monoclinic Be₁₂Zn₄PoSe₁₅ [Cm] was studied in r2SCANh, where its V/N equals 18.9 Å^3/atom. Within r2SCAN, triclinic Ca₆Te₂O₁₃ [P1] is found to have a magnetic moment per atom of 0.00 Bohr magnetons per atom. orthorhombic Ga₂Ru [Fddd] was studied in HSE06, where its theoretical smallest valence-to-conduction band separation at the same k-point equals 1.52 eV, its theoretical band gap in the presence of spin-orbit coupling equals 0.57 eV, its density equals 9.55 g/cc and its energy above the convex hull of competing phases equals -59 meV per atom. As measured, it has a band gap of 0.36 eV (polycrystal, 95% dense, Arrhenius fit of resistivity above 500 K). Within DD-r2SCANH with spin-orbit coupling, orthorhombic Cs₃SbO₄ [Pmmn] is found to have a theoretical energy band gap of 6.54 eV. Within r2SCAN+rVV10, orthorhombic GaZnLiAs₂ [I2₁2₁2₁] is found to have a density of 5.05 g/cc and a crystal binding energy relative to isolated atoms of 2.98 eV atom⁻¹. Within r2SCAN, hexagonal Al₃BC [P6₃cm] is found to have a bulk modulus of 152 GPa. Within r2SCAN+D4, Li4(C6H4BO3)(C6H4O3N)3·4H2O [P1] is found to have a V/N of 9.3 Å^3/atom. Within HSE06, tetragonal Ta₂SrO₆ [I4/mmm] is found to have a theoretical energy band gap of 3.66 eV. Experimentally, Ta2SrO6 (orthorhombic, Pnma) has a band gap of 4.4 eV. the monoclinic Au₁₄GdNaSe₁₆ (001) surface [C2/m] was studied in r2SCAN+rVV10, where its γ_surf equals 0.27 J/m2. Within HSE06, trigonal In₆Ga₆O₂₃As₂ [P321] is found to have a theoretical smallest valence-to-conduction band separation at the same k-point of 2.64 eV and a theoretical band gap in the presence of spin-orbit coupling of 2.49 eV. Within r2SCAN, the hexagonal Y₃Ca₂Ge₃ (0001) surface [P6₃/mcm] is found to have a γ_surf of 0.83 J/m2. Within r2SCAN, La2YSi2 [P4/mbm] (remark: the magnetic order is undecided) is found to have a magnetic moment per atom of 0.12 Bohr magnetons per atom. orthorhombic WCo₃N₄ [Pmn2₁] was studied in r2SCAN, where its maximum local magnetic moment equals 2.14 μ_B and its net magnetization equals 0.00 T. tetragonal Ir₅NaP₃ [P4/nmm] was studied in r2SCAN, where its magnetic moment per atom equals 0.00 Bohr magnetons per atom. Within r2SCAN, the (20-21) surface of CoAl3 [P63/mmc] (no spin) is found to have a vacuum work function of 4.09 eV. Within HSE06, CaFe4(AsO4)2(SO4)4 [P-1] is found to have a theoretical smallest valence-to-conduction band separation at the same k-point of 3.81 eV and a theoretical band gap in the presence of spin-orbit coupling of 3.77 eV. Within r2SCAN, HfSb [Cmcm] is found to have a formation energy per atom of -0.62 eV atom⁻¹. orthorhombic VNb₂Li₃O₆ [Cmcm] was studied in G0W0@r2SCAN (with r2SCAN's spin-orbit coupling added), where its theoretical smallest direct gap from G0W0 with spin-orbit coupling equals 1.90 eV and its theoretical direct QP gap minus fundamental QP gap (G_0W_0, SOC included) equals 0.00 eV. Within r2SCAN, rhombohedral Sc₄KAs₃Te₂ [R3̄m] is found to have a bulk modulus of 59 GPa. triclinic ordered Rb₃.₅Li₀.₅Hf₁₁Te₂₄ [P1] was studied in r2SCAN+rVV10, where its density equals 6.67 g/cc, its energy above the convex hull of competing phases equals 24 meV per atom and its crystal binding energy relative to isolated atoms equals 4.54 eV atom⁻¹. tetragonal HgOS [I4̄] was studied in r2SCAN+rVV10, where its formation energy per atom equals -0.65 eV atom⁻¹. tetragonal PbTiO3 [P4mm] was studied in r2SCAN for the defects, against the other code's G0W0 band edges, where its p-type limit of E_F − E_V(G0W0) equals 0.64 eV and its n-type doping limit below the G0W0 CBM equals 0.58 eV. monoclinic GaCoCe [C2/m] was studied in PBEsol, where its G-modulus equals 48 GPa and its tensile modulus equals 123 GPa. Within an independent-particle absorption spectrum (r2SCAN, shifted to G0W0's gap), triclinic TlGa₉O₁₀H₁₀F₂₀ [P1̄] (gap: G0W0, wavelength: 589, thickness: 500) is found to have a theoretical optical absorption edge minus bandgap of 0.13 eV, a refractive index at 589 nm of 1.53 and an optical anisotropy Δn (589 nm) of 0.043.